{"formula": "RuSbS", "sg": "P21/c", "case": "-0.75% uniaxial strain along [010]", "xc": "HSE06@PBE", "calculated band gap [eV]": 1.59}
{"formula": "Ti3TaAl8", "sg": "Imm2", "case": "+2% biaxial strain in the (010) plane, other dimensions held", "xc": "vdW-DF-C09", "calculated band gap [eV]": 0.00}
{"formula": "ScGe2NbO8", "sg": "I-4", "xc": "DFT-PBEsol", "calculated band gap [eV]": 2.96}
{"formula": "manganese(II) pyrophosphate", "sg": "P21/c", "case": "biaxially strained by +1.6% in the (001) plane", "xc": "DFT-PBEsol", "remark": "not the ground state", "calculated band gap [eV]": 1.56}
{"formula": "niobium(V) oxide", "sg": "Pbam", "xc": "DFT (r2SCAN)", "calculated band gap [eV]": 3.04, "measured": "Nb2O5 (orthorhombic T-phase, Pbam): band gap = 3.42 eV (powder, UV-vis spectroscopy)"}
{"formula": "tetragonal tungsten(VI) oxide", "sg": "P4/nmm", "case": "+2% strain applied along the [110] axis", "xc": "DFT-PBE", "calculated band gap [eV]": 0.56, "measured": "unstrained WO3 (phase not stated): band gap = 2.7 eV (indirect, approximate)"}
{"formula": "AsInS2Te", "sg": "Imm2", "case": "constrained to the ScInS2Te lattice", "xc": "hybrid DFT (HSE06)", "calculated band gap [eV]": 1.03}
{"formula": "Cs3Sb", "sg": "P63/mmc", "case": "on the lattice of Cs3As", "xc": "DFT (r2SCAN)", "remark": "doubtful: the gap is so narrow that the bands may be crossed or inverted", "calculated band gap [eV]": 0.05, "measured": "unstrained Cs3Sb (cubic): band gap = 1.6 eV"}